Ti3Ta3C5 (Cm) by r²SCAN → calculated electronic band gap 0.0 eV
Pt2Ga2Al (P-3m1) by r²SCAN → bulk modulus K 162 GPa
gamma-BiB3O6 by r²SCAN+rVV10 → bulk modulus K 87 GPa; vs experimental value: BiB3O6 (C2): bulk modulus 38 GPa (high-pressure powder XRD)
OsRe2I9 (P21/m) by r²SCAN+rVV10 → ΔE_f 0.0 eV atom⁻¹